hexagonal Pb<sub>5</sub>HgS<sub>6</sub> (space group P-6m2, no. 187) by DFT (r2SCAN) -> density 6.319 g/cm³, mean distance to the nearest neighbour 2.796 Å, lattice constant a 4.975 Å, lattice constant c 17.52 Å, mean distance from the Pb site to its 4 nearest neighbours 2.876 Å
Sc<sub>4</sub>SeS<sub>5</sub>, sheet by r²SCAN+D3(BJ) (remark: doubtful) -> ionization energy 6.83 eV
monoclinic Nb<sub>3</sub>TiS<sub>8</sub> (space group C2/m, no. 12) by SevenNet-l3i5 (machine-learned potential) -> volume 20.5 Å³ per atom
rutile SnO<sub>2</sub> (space group P4<sub>2</sub>/mnm, no. 136), -1% axial strain in the [001] direction by DFT (PBEsol) -> energy relative to the unstrained cell 1.204 meV/atom, uniaxial stress, positive in tension -3.068 GPa
ZrSnS4, sheet, on the lattice of ZrSnSe4 by DFT (PBE) -> ionization energy 6.64 eV
monoclinic H<sub>4</sub>MnO<sub>2</sub>BrCl (space group Cm, no. 8) by hybrid DFT (HSE06) -> computed band gap 4.64 eV
HfSSe (space group P21/m) by r²SCAN+rVV10 -> volume 23.9 Å³ per atom
trigonal Li<sub>2</sub>ZrN<sub>2</sub> (space group P-3m1, no. 164) by PET-OMat-S+D3(BJ) (machine-learned potential) -> volume 9.8 Å³ per atom
cubic SrTiO<sub>3</sub> (space group Pm-3m, no. 221), (001) in-plane biaxial strain of +1% by GW (G₀W₀@PBE) -> computed band gap 3.12 eV; vs expt.: unstrained SrTiO3 (Pm-3m): band gap = 3.2 eV (298 K)
GeSc2Te4 (space group R3m) by rVV10 -> density of states within about 0.2 eV of the Fermi level 0.210 states/eV per atom
trigonal AlGa<sub>3</sub>Sb<sub>4</sub> (space group P3m1, no. 156), P = 4 GPa by DFT (PBE) (remark: doubtful: the gap is so narrow that the bands may be inverted) -> hole mass (harmonic mean over directions) 0.080 m_e
alpha-MnTe (space group P6<sub>3</sub>/mmc, no. 194), (0001) in-plane biaxial strain of -3% by DFT-LDA (remark: doubtful) -> density of states within about 0.2 eV of the Fermi level 0.221 states/eV per atom
ferroelectric orthorhombic HfO<sub>2</sub>, (010) in-plane biaxial strain of +2.4% by DFT (PBEsol) -> longest distance from O to its first shell of neighbours 2.311 Å, strain normal to the (010) plane -1.631 %
trigonal Sc<sub>2</sub>InN<sub>3</sub> (space group P-3m1, no. 164) by DFT (r2SCAN) -> static dielectric constant 41.9
orthorhombic Ga<sub>2</sub>SiO<sub>5</sub> (space group Pnma, no. 62), (010) in-plane biaxial strain of -1% by DFT (PBE) -> volume 11.6 Å³ per atom
orthorhombic Ta<sub>3</sub>ZrC<sub>4</sub> (space group Cmmm, no. 65), in the Ta<sub>3</sub>TiC<sub>4</sub> lattice by DFT (PBEsol) -> density of states within about 0.2 eV of the Fermi level 0.288 states/eV per atom
SnWO5 (space group Pm), -0.5% biaxial strain in the (001) plane by PBE0@PBE -> computed band gap 2.83 eV
rhombohedral CdFeSeTe (space group R3m, no. 160) by DFT (PBEsol) (remark: not the ground state) -> density of states within about 0.2 eV of the Fermi level 1.158 states/eV per atom, mean Fermi velocity 1.373 10⁵ m/s, spin polarisation near the Fermi level -82.43 %, largest spin moment on one atom 3.223 μB
L12 Fe<sub>3</sub>Ni (space group Pm-3m, no. 221), in the Fe<sub>3</sub>Pt lattice by DFT (PBEsol) (remark: doubtful: the cells may be in different spin or electronic states, so their differences needn't come from the stated change) -> magnetic moment 1.92 μB per atom
tetragonal CsLiNb<sub>2</sub>O<sub>6</sub> (space group P4/mmm, no. 123) by DFT (PBE) (remark: doubtful) -> electron effective mass 0.40 electron masses
CrGeTe<sub>3</sub>, sheet, in the CrSiTe<sub>3</sub> lattice by RPBE -> computed band gap 0.15 eV
trigonal TaV<sub>2</sub>CN<sub>2</sub> (space group P3m1, no. 156) by MACE-MPA-0 (machine-learned potential) -> volume 9.7 Å³ per atom
trigonal Cu<sub>2</sub>SSe (space group P3m1, no. 156) by MACE-MPA-0 (machine-learned potential) -> volume 18.8 Å³ per atom
tetragonal MgF<sub>2</sub>, (001) in-plane biaxial strain of +1% by DFT (PBEsol) (remark: without LO-TO splitting) -> highest zone-center phonon 494 cm⁻¹; vs expt.: unstrained MgF2 (P42/mnm): highest zone-centre phonon = 515 cm⁻¹ (polarized Raman scattering at room temperature)